DFT results

PET-OMat-S+D3(BJ) (machine-learned potential) run on LiSr2AgO4 [P4/mmm] finished: G_Hill = 47.02 GPa, polycrystalline Young's modulus (Hill) = 120.6 GPa, C11 = 227.4 GPa, C12 = 56.50 GPa, C13 = 29.89 GPa, C33 = 160.0 GPa
PBEsol+SOC run on Zn3Se2Te [C222] (remark: doubtful: it includes the strain energy of another functional's geometry) finished: E_form = -0.4 eV/atom
MACE-MPA-0 (machine-learned potential) run on ilmenite SnCdO3 [No. 148] finished: average volume per atom = 14 Å^3/atom
LDA run on Cs3H2F [No. 71] (remark: doubtful: it includes the strain energy of another functional's geometry) finished: E_form = -1.1 eV/atom
r2SCAN+D3(BJ)-ATM run on Li2BrClF8 [No. 81] (remark: doubtful: it relaxed to a cell whose proportions differ from the given one's by over 8%) finished: m_e* = 3.19 m₀
GW (G₀W₀@HSE06) run on AlPS2Se2 [P1] finished: theoretical VBM–CBM gap = 3.5 eV
PBEsol run on ZrSc2In [No. 123] finished: compression modulus = 77 GPa
r²SCAN run on W2IrPt [Cmmm] finished: ρ(300 K) = 16 μΩ-cm
RPA@r2SCAN run on RbKSe [No. 216] finished: E_form = -1.3 eV/atom
r2SCAN+rVV10 run on BaGe2P2 [No. 12] finished: average volume per atom = 23 Å^3/atom; vs observed: BaGe2P2 (P42mc): volume 24.66 Å³/atom (diffraction)
r²SCAN run on AlAu [No. 194] finished: density of states within about 0.2 eV of the Fermi energy = 0.307 states/eV per atom, average band velocity magnitude at E_F = 11.78 10⁵ m/s, Drude ħω_p (rms average over x, y and z) = 8.110 eV, ω_p (basal plane) = 8.408 eV, c-axis Drude plasma frequency = 7.478 eV, ρ × λ (directional average) = 9.469 10⁻¹⁶ Ω m²
HSE06+D3(BJ) run on Sb3AsS2Se4 [Cm] (remark: doubtful: the cell and its end members may not have kept one structure) finished: Sb2SSe2–As2SSe2 mixing energy (R-3m endmembers as reference) = 11.31 meV per atom
r²SCAN run on ZrV2Mo3 [Cmmm], on the lattice of TiV2Mo3 finished: density of states within about 0.2 eV of the Fermi energy = 0.929 states/eV per atom, Drude ħω_p (rms average over x, y and z) = 7.159 eV, ρ × λ (directional average) = 5.993 10⁻¹⁶ Ω m²
PET-OMat-S (machine-learned potential) run on VZrHfN3 [No. 186] finished: G_Hill = 117.2 GPa, polycrystalline Young's modulus (Hill) = 306.6 GPa, C11 = 449.6 GPa, C12 = 152.4 GPa, C13 = 169.1 GPa, C33 = 523.4 GPa
r²SCAN run on TiCaO3 [No. 148] finished: average volume per atom = 12 Å^3/atom; vs observed: TiCaO3 (Pnma): volume 11.18 Å³/atom (diffraction)
r2SCAN+rVV10 run on SnGeO2 [No. 129], uniaxial ε_[100] = +2%, ε_⊥ = 0 (remark: without LO-TO splitting) finished: ω_max(Γ) = 546 cm^-1
r²SCAN run on Pb5Se4Te [No. 12], uniaxial ε_[001] = +1.5%, ε_⊥ = 0 (remark: without LO-TO splitting) finished: ω_max(Γ) = 131 cm^-1
r²SCAN run on AlB3PNAs2 [Cm] finished: density of states within about 0.4 eV of the Fermi energy = 0.050 states/eV per atom, highest Γ-point phonon frequency of the simulation cell = 768.1 cm^-1
MACE-MPA-0 (machine-learned potential) run on Zn2CdMgO4 [No. 160] finished: average volume per atom = 13 Å^3/atom
PBEsol run on CoZr2 [No. 139], same cell size and shape as Ti2Co finished: lowest zone-centre optic mode frequency (negative when imaginary) = 189.4 cm^-1
LDA run on Zn6S5O [No. 6] (remark: doubtful: it includes the strain energy of another functional's geometry) finished: ZnO–ZnS mixing energy (R3m endmembers as reference) = 60.96 meV per atom
PET-OMat-S+D3(BJ) (machine-learned potential) run on Mg2SCl2 [No. 166] finished: C44 = 12.14 GPa, polycrystalline Poisson's ratio ν (Hill average) = 0.242
WC run on Ru2VZr [No. 123] finished: theoretical VBM–CBM gap = 0.0 eV
MACE-MPA-0 (machine-learned potential) run on CuYO3 [No. 167] finished: E_form = -2.1 eV/atom